According to PBE, trigonal InGa2N3 [P3m1] has a cell length a of 3.330 Å, a c lattice constant of 8.220 Å, a mass density of 6.231 g/cc and a mean nearest-neighbour distance of 1.991 Å.
At the LDA level, monoclinic GeSi3O8 [C2/m] (-1% uniaxial strain along [001]) shows a cell length a of 8.460 Å, a cell parameter along the b axis of 5.459 Å, a c lattice constant of 4.179 Å, a mass density of 4.902 g/cc, a mean nearest-neighbour distance of 1.772 Å and a minimum first-shell distance around Si of 1.756 Å.
According to LDA, hexagonal Zr12MnCoTe4 [P-62m] (+2% biaxial strain in the (0001) plane) has a cell length a of 7.833 Å, a c lattice constant of 6.960 Å, a mass density of 7.718 g/cc, a mean nearest-neighbour distance of 2.777 Å, a minimum first-shell distance around Mn of 2.556 Å and a longest Mn bond length in the first coordination shell of 2.556 Å.
At the PBEsol level, tetragonal Ta2WRu9 [P4/mmm] (-1% biaxial strain in the (001) plane) shows a cell length a of 3.800 Å, a c lattice constant of 11.67 Å, a mass density of 14.35 g/cc, a mean nearest-neighbour distance of 2.685 Å, a minimum first-shell distance around W of 2.683 Å and a longest W bond length in the first coordination shell of 2.687 Å.
At the r2SCAN level, NaZnCO3F [P-6m2] (at 4 GPa) shows a cell length a of 4.806 Å, a c lattice constant of 3.755 Å, a mass density of 3.701 g/cc, a mean nearest-neighbour distance of 1.611 Å, a minimum first-shell distance around O of 1.281 Å and a longest O bond length in the first coordination shell of 1.281 Å.
According to PBE, cubic Mn6AlGaC2 [Fm-3m] (-0.8% uniaxial strain along [111]) has a cell length a of 7.615 Å, a mass density of 6.775 g/cc, a mean nearest-neighbour distance of 2.060 Å, a minimum first-shell distance around Al of 2.683 Å, a longest Al bond length in the first coordination shell of 2.702 Å and a mean lateral strain ε_lat of 0.239 %.
According to LDA, cubic Li2Ca [Fd-3m] has a cell length a of 8.499 Å, a mass density of 1.168 g/cc and a mean nearest-neighbour distance of 3.178 Å. Measurements on Li2Ca (Fd-3m) find a = 8.856 Å (diffraction).
According to PBEsol, trigonal trimagnesium diantimonide [P-3m1] has a cell length a of 4.557 Å, a c lattice constant of 7.177 Å, a mass density of 4.071 g/cc and a mean nearest-neighbour distance of 2.877 Å. Experiment gives it a = 4.57, c = 7.22 Å and a density of 4.088 g/cm³ (α).
At the PBEsol level, trigonal GaAlAs2 [P3m1] shows a cell length a of 3.998 Å, a c lattice constant of 6.580 Å, a mass density of 4.495 g/cc and a mean nearest-neighbour distance of 2.452 Å.
According to PBE, α-tungsten silicide (-2.4% biaxial strain in the (001) plane) has a cell length a of 3.152 Å, a c lattice constant of 7.944 Å, a mass density of 10.10 g/cc, a mean nearest-neighbour distance of 2.590 Å, a minimum first-shell distance around Si of 2.590 Å and a longest Si bond length in the first coordination shell of 2.652 Å. As measured, unstrained WSi2 (C11, tetragonal, I4/mmm) has a = 3.211, c = 7.829 Å. As measured, unstrained WSi2 (tetragonal MoSi2 type, I4/mmm) has a density of 9.88 g/cm³.
At the PBEsol level, monoclinic Ga2AlPAs2 [Cm] shows a cell length a of 13.12 Å, a cell parameter along the b axis of 3.956 Å, a c lattice constant of 5.592 Å, a mass density of 4.394 g/cc, a mean nearest-neighbour distance of 2.392 Å and a cell angle beta (conventional cell) of 115.2 deg.
According to PBEsol, hexagonal NbMo2CN2 [P-6m2] (+0.5% biaxial strain in the (11-20) plane) has a cell length a of 2.904 Å, a c lattice constant of 8.489 Å, a mass density of 8.735 g/cc, a mean nearest-neighbour distance of 2.183 Å, a minimum first-shell distance around Mo of 2.177 Å and a longest Mo bond length in the first coordination shell of 2.183 Å.
At the PBE level, orthorhombic Ta3Ru2Rh2Co5 [Pmm2] (-1.5% biaxial strain in the (001) plane) shows a cell length a of 3.707 Å, a cell parameter along the b axis of 3.714 Å, a c lattice constant of 11.43 Å, a mass density of 13.14 g/cc, a mean nearest-neighbour distance of 2.624 Å and a minimum first-shell distance around Rh of 2.624 Å.
According to PBEsol, tetragonal BaSrTiSnO6 [I-4] has a cell length a of 5.665 Å, a c lattice constant of 8.055 Å, a mass density of 6.263 g/cc and a mean nearest-neighbour distance of 2.123 Å.
At the PBEsol level, tetragonal BaTi2Sb2S [P4/mmm] (+0.8% uniaxial strain along [001]) shows a cell length a of 4.668 Å, a c lattice constant of 6.546 Å, a mass density of 5.922 g/cc, a mean nearest-neighbour distance of 2.677 Å, a minimum first-shell distance around Ti of 2.334 Å and a longest Ti bond length in the first coordination shell of 2.334 Å.
According to r2SCAN+D3(BJ), monoclinic tantalum(IV) telluride [C2/m] has a cell length a of 14.81 Å, a cell parameter along the b axis of 3.662 Å, a c lattice constant of 9.443 Å, a mass density of 9.103 g/cc, a mean nearest-neighbour distance of 2.736 Å and a cell angle beta (conventional cell) of 111.2 deg. Experiment gives it a = 14.76, b = 3.63, c = 9.32 Å (X-ray diffraction at room temperature, on the paper's own axes) and a density of 9.4 g/cm³.
According to PBE, ZnCdBi4O12 [Pm] (-1.6% biaxial strain in the (100) plane) has a cell length a of 5.598 Å, a cell parameter along the b axis of 7.936 Å, a c lattice constant of 5.758 Å, a mass density of 7.827 g/cc, a mean nearest-neighbour distance of 2.127 Å and a minimum first-shell distance around Zn of 2.109 Å.
At the PBEsol level, Lu2RhCoC2 [Pmmm] (+0.75% biaxial strain in the (100) plane) shows a cell length a of 3.545 Å, a cell parameter along the b axis of 3.800 Å, a c lattice constant of 6.484 Å, a mass density of 10.19 g/cc, a mean nearest-neighbour distance of 2.033 Å and a minimum first-shell distance around Lu of 2.425 Å.
According to PBE+U, monoclinic BaGdCl5 [C2/c] has a cell length a of 5.554 Å, a cell parameter along the b axis of 19.49 Å, a c lattice constant of 6.934 Å and a cell angle beta (conventional cell) of 93.50 deg.
According to r2SCAN, monoclinic Sr2HfRuO6 [C2/m] (+1.5% biaxial strain in the (001) plane) has a cell length a of 9.944 Å, a cell parameter along the b axis of 5.738 Å, a c lattice constant of 5.667 Å, a mass density of 7.008 g/cc, a mean nearest-neighbour distance of 2.118 Å and a minimum first-shell distance around Sr of 2.577 Å.
According to PBE+U, trigonal LiMnVF6 [P321] has a cell length a of 8.861 Å and a c lattice constant of 4.727 Å. In experiments on it, a = 8.711, c = 4.653 Å (293 K, diffraction).
According to PBE, orthorhombic Fe3Ni5 [Pmm2] has a cell length a of 2.508 Å, a cell parameter along the b axis of 7.053 Å, a c lattice constant of 5.071 Å, a mass density of 8.533 g/cc, a mean nearest-neighbour distance of 2.487 Å and a minimum first-shell distance around Ni of 2.474 Å.
According to PBE, trigonal NbMoCN [P3m1] (+2.4% biaxial strain in the (0001) plane) has a cell length a of 3.004 Å, a c lattice constant of 5.719 Å, a mass density of 7.984 g/cc, a mean nearest-neighbour distance of 2.224 Å, a minimum first-shell distance around Mo of 2.203 Å and a longest Mo bond length in the first coordination shell of 2.263 Å.
At the r2SCAN level, tetragonal Hg5Se4Te [I-4m2] (-2% uniaxial strain along [001]) shows a cell length a of 4.488 Å, a c lattice constant of 30.51 Å, a mass density of 7.818 g/cc, a mean nearest-neighbour distance of 2.701 Å, a minimum first-shell distance around Te of 2.812 Å and a longest Te bond length in the first coordination shell of 2.812 Å.
According to PBE, trigonal NiMoAl10 [P312] has a cell length a of 4.876 Å, a c lattice constant of 8.927 Å, a mass density of 3.835 g/cc, a mean nearest-neighbour distance of 2.745 Å, a minimum first-shell distance around Ni of 2.730 Å and a longest Ni bond length in the first coordination shell of 2.815 Å.
According to PBEsol, rhombohedral CdZn4S4Se [R3m] (+0.75% biaxial strain in the (0001) plane) has a cell length a of 3.916 Å, a c lattice constant of 47.71 Å, a mass density of 4.570 g/cc, a mean nearest-neighbour distance of 2.354 Å, a minimum first-shell distance around S of 2.314 Å and a longest S bond length in the first coordination shell of 2.516 Å.
At the r2SCAN level, GeSiO4 [Imm2] (at 7.5 GPa) shows a cell length a of 5.369 Å, a cell parameter along the b axis of 7.707 Å, a c lattice constant of 9.021 Å, a mass density of 2.931 g/cc, a mean nearest-neighbour distance of 1.619 Å and a minimum first-shell distance around Ge of 1.701 Å.
According to r2SCAN, Nb6CN2 [P-3m1] (-3% biaxial strain in the (0001) plane) has a cell length a of 3.036 Å, a c lattice constant of 15.06 Å, a mass density of 8.254 g/cc, a mean nearest-neighbour distance of 2.165 Å, a minimum first-shell distance around N of 2.163 Å and a longest N bond length in the first coordination shell of 2.164 Å.
According to PBE+U, tetragonal BaLa2FeO5 [P4/mbm] has a cell length a of 6.908 Å and a c lattice constant of 6.003 Å.
According to rev-vdW-DF2, monoclinic PdSeS [P2_1/c] (+0.5% biaxial strain in the (001) plane) has a cell length a of 5.784 Å, a cell parameter along the b axis of 7.433 Å, a c lattice constant of 5.673 Å, a mass density of 5.922 g/cc, a mean nearest-neighbour distance of 2.303 Å and a minimum first-shell distance around Pd of 2.380 Å.
According to PBE, hexagonal Cu3Mn2Sb4 [P6_3/mmc] has a cell length a of 8.523 Å and a c lattice constant of 5.287 Å.
According to PBE, LaCeCu2Sn2 [P-3m1] (+1.5% biaxial strain in the (11-20) plane) has a cell length a of 4.626 Å, a c lattice constant of 8.154 Å, a mass density of 7.159 g/cc, a mean nearest-neighbour distance of 2.868 Å, a minimum first-shell distance around La of 3.390 Å and a longest La bond length in the first coordination shell of 3.489 Å.